Benchmark for LiSr3Be3(BO3)3F4 (R3m)

Volume: calculated: DFT (r2SCAN) 11.4 Å³/atom | measured: 11.13 Å³/atom (153 K, diffraction)
Lattice constant a: calculated: DFT (r2SCAN) 10.47 Å | measured: 10.306 Å (153 K, diffraction)
Lattice constant c: calculated: DFT (r2SCAN) 8.307 Å | measured: 8.346 Å (153 K, diffraction)